Computed values

Mg2Zn3O5 in I-4m2
functional: PET-OMAD-S+D3(BJ) (machine-learned potential)
bulk modulus K: 138 GPa

HgZn4Se2Te3 in R3m
functional: GGA-PBEsol
cell volume per atom: 26.9 Å3/atom

ZrCo3Si2 in P6/mmm
functional: HISS
calculated E_gap: 0.00 eV

ZnInAlS4 in I-4
functional: r2SCAN meta-GGA
remark: without LO-TO splitting
ω_max(Γ): 446 cm⁻¹

BaCuSn in P4/nmm, fixed CaCuSn cell
functional: r2SCAN+SOC
remark: doubtful
D(E) averaged from about 0.2 eV below to about 0.2 eV above EF: 0.469 states/eV per atom

HfTiSi in Ima2
functional: DFT-LDA
D(E) averaged from about 0.2 eV below to about 0.2 eV above EF: 0.501 states/eV per atom

Co2N in Pnnm
functional: PET-OMat-S (machine-learned potential)
cell volume per atom: 9.1 Å3/atom
experimental value: volume = 9.52 Å³/atom (diffraction)

Hg2AsI2 in P-1, 8 GPa
functional: DFT-LDA
calculated smallest direct gap: 1.102 eV

TlCu2InCl6 in R-3, 4 GPa
functional: HSE06 hybrid DFT
cell volume per atom: 24.1 Å3/atom

Cd2OTe in I-42d, +3% biaxial strain parallel to (001)
functional: r2SCAN meta-GGA
out-of-plane strain normal to (001): -4.974 %

W2Mo2Te5Se3 in Pm
functional: r2SCAN+SOC
remark: doubtful: it includes the strain energy of another functional's geometry
ΔHf: -0.33 eV per atom

anti-CdI2-type Ti2O
functional: GFN1-xTB (tight binding)
remark: without LO-TO splitting
ω_max(Γ): 345 cm⁻¹